Computed values

* rock-salt yttrium monoselenide: AM05 calculated band-gap energy 0.0 eV [experimental value: band gap 0 eV (a metal, no gap)]
* hexagonal lanthanum oxysulfide, at 4 GPa: HSE06@PBE calculated band-gap energy 4.3 eV
* rutile zinc fluoride: AM05 calculated band-gap energy 3.6 eV [experimental value: band gap 7.0 eV]
* hexagonal diamond Si (P63/mmc): LDA (VWN) calculated band-gap energy 0.3 eV [experimental value: band gap 1.2 eV (4-layer polytype, optical transmission)]